First-principles data

Q: What does r²SCAN+rVV10 give for LiCa2Cu2 (Cmmm)?
A: The theoretical E_g is 0.00 eV.

Task: estimate the hybrid DFT (HSE06) result for Sr2AgAuO4 (C2/m).
Answer: theoretical E_g 2.77 eV

Q: What does r²SCAN+rVV10 give for the Rh-Nb-In compound Rh₂NbIn (#139)?
A: The theoretical E_g is 0.00 eV.

Task: estimate the hybrid DFT (HSE06) result for ordered In₀.₇₅Ga₀.₂₅P (#215).
Answer: theoretical E_g 1.58 eV
When In0.75Ga0.25P (P63mc) is measured, the band gap is 1.6 eV (nanostructure, 10 K, photoluminescence assigned to band-to-band emission).